Simulation summary

Compound & Space group & System & experimental value & Method & Remark & Result \\
\hline
Ga$_{2}$In$_{2}$YSb$_{5}$ & Immm, #71 & - & - & MACE-MPA-0 (machine-learned potential) & - & formation enthalpy -0.12 eV atom⁻¹ \\
AlZnPSe & R3m, #160 & - & - & WC & without LO-TO splitting & highest-frequency Γ mode without LO–TO splitting 445 cm⁻¹ \\
Pd9CuSn2 & P4/mmm & -2% uniaxial strain along [110] & - & SOGGA & - & DOS within ~0.4 eV of E$_{F}$ 0.824 states/eV per atom \\
Ge$_{2}$Te$_{3}$ & P$\bar{3}$1m, #162 & +1.5% uniaxial strain parallel to [0001] & - & LDA & - & DOS within ~0.2 eV of E$_{F}$ 0.429 states/eV per atom \\
Ru2SiGe & Fm-3m & - & RuSi0.5Ge0.5 (alloy, P213): band gap 0.2 eV (electrical transport) & r2SCAN+rVV10 & - & calculated bandgap 0.00 eV \\
PbAs & P$\bar{3}$m1, #164 & - & - & r2SCAN+rVV10 & - & V/N 29.7 Å³/atom \\
C$_{7}$H$_{8}$N$_{4}$Te & P2$_{1}$, #4 & -2% (010) biaxial strain & - & HSE06+D3 & doubtful & effective mass of electrons 4.32 m0 \\
C5H13N3O3 & P-1 & -1% biaxial strain in the (001) plane & - & r2SCAN+D3(BJ) & doubtful & effective mass of electrons 6.84 m0 \\
Au$_{2}$GdSi$_{2}$ & P4/nmm, #129 & - & - & PBEsol+SOC & - & DOS within ~0.2 eV of E$_{F}$ 0.488 states/eV per atom; maximum local spin moment 6.699 Bohr magnetons; maximum absolute local orbital moment 0.123 Bohr magnetons \\
Co$_{5}$IrTaTi & Pmm2, #25 & - & - & PET-OMat-S (machine-learned potential) & without LO-TO splitting & highest-frequency Γ mode without LO–TO splitting 270 cm⁻¹ \\
SnZrHf$_{2}$S$_{8}$ & P1, #1 & - & - & r2SCANh & - & calculated bandgap 1.53 eV \\
cobalt monoboride & I4$_{1}$/amd, #141 & -0.5% (001) biaxial strain & - & MACE-MPA-0 (machine-learned potential) & - & strain energy 0.521 meV per atom; half-trace of the in-plane stress tensor (compression negative) -2.128 GPa \\
rock-salt strontium monoxide & - & - & bulk modulus 91.2 GPa (adiabatic) & N12 & doubtful & K$_{0}$ 92 GPa \\
molybdenum mononitride & Pnma, #62 & - & - & r2SCAN & - & maximum distance from Mo to its first-shell neighbors 2.228 angstrom \\
CrTeBr & C2/m, #12 & - & - & HLE17 & - & maximum local spin moment 3.746 Bohr magnetons \\
Zr$_{2}$Ba$_{2}$N$_{5}$ & P4/mmm, #123 & - & - & LDA (VWN) & - & calculated bandgap 0.00 eV \\
RuMo$_{5}$Ge$_{2}$ & P$\bar{4}$m2, #115 & - & - & HSE06 & - & formation enthalpy -0.10 eV atom⁻¹ \\
GaNi$_{2}$Mg & Fm$\bar{3}$m, #225 & - & - & r2SCAN & - & K$_{0}$ 138 GPa \\
Hg$_{2}$SnPb$_{3}$Te$_{6}$ & P3m1, #156 & - & - & LDA & - & DOS within ~0.4 eV of E$_{F}$ 0.364 states/eV per atom \\
rock-salt yttrium(III) nitride & Fm$\bar{3}$m, #225 & +2% uniaxial strain parallel to [001] & unstrained YN (Fm-3m): smallest direct gap 1.45 eV (powder, optical absorption edge) & HSE06 & - & calculated direct gap E$_{g}$,dir 1.531 eV; strain energy 4.950 meV per atom; stress along the uniaxial loading direction (positive for tension) 5.262 GPa \\
zinc germanium diarsenide & Fdd2, #43 & - & ZnGeAs2 (chalcopyrite, I-42d): band gap 1.15 eV (at Γ) & HSEsol & - & calculated bandgap 0.95 eV \\
rock-salt LaN & Fm-3m & - & bulk modulus 135.5 GPa (powder, high-pressure XRD) & CHGNet 0.3.0 (machine-learned potential) & - & K$_{0}$ 146 GPa \\
BeSnMg$_{2}$Se$_{4}$ & C2/m, #12 & - & - & MS1 & - & effective mass of electrons 0.37 m0 \\
AlFeRuCr & F$\bar{4}$3m, #216 & - & - & PBEsol & - & lowest zone-center optical phonon frequency (negative if imaginary) 218.6 cm⁻¹ \\
Zn$_{5}$MgSe$_{2}$Te$_{4}$ & P3m1, #156 & - & - & BLYP & doubtful: it includes the strain energy of another functional's geometry & formation enthalpy -0.66 eV atom⁻¹ \\
Ga$_{4}$Nb$_{3}$Ti & Pmm2, #25 & +1% (001) biaxial strain & - & r2SCAN & - & maximum distance from Nb to its first-shell neighbors 3.225 angstrom; relative change in the (001) interplanar spacing -0.646 % \\
Sn$_{4}$Ir$_{3}$ & R$\bar{3}$m, #166 & - & - & optPBE-vdW & - & V/N 21.2 Å³/atom \\
ZnCd$_{2}$S$_{3}$ & Cc, #9 & - & - & Stillinger-Weber (force field) & - & V/N 23.1 Å³/atom \\
Sb2S3 & P21/m & - & - & r2SCANh & - & median energy of optical transitions 3.555 eV \\
perovskite lanthanum indium oxide & - & - & - & r2SCAN & - & calculated bandgap 3.48 eV \\
americium(III) oxybromide & - & nanosheet, +2.25% equibiaxial in-plane strain & - & HSE06 & doubtful & conduction band minimum below the vacuum level 4.44 eV \\
PtCuAl6 & P4/mmm & - & - & PBEsol & - & V/N 15.0 Å³/atom \\